Calculated properties

When PdI₂O₆ (Pbca) is calculated with B3LYP, the calculated smallest direct gap is 3.48 eV.

When MnCu₆La₄S₁₀ (P1̄) is calculated with HSE06 hybrid DFT, the calculated smallest direct gap is 2.53 eV.

We ran optB88-vdW on perovskite CuKF₃ (I4/mcm) and found that its calculated smallest direct gap is 0.28 eV.

When mullite-type Ga₄Bi₂O₉ is calculated with HSE06+D3, the calculated smallest direct gap is 4.30 eV. Measurements on Ga4Bi2O9 (Pbam) find a band gap of 2.75 eV (powder).